Yb2(SeO4)3 (P21/c): theory against experiment

### Volume
| source | value | notes |
|---|---|---|
| r2SCAN | 16.8 Å³/atom | calculated |
| expt. | 16.63 Å³/atom | diffraction |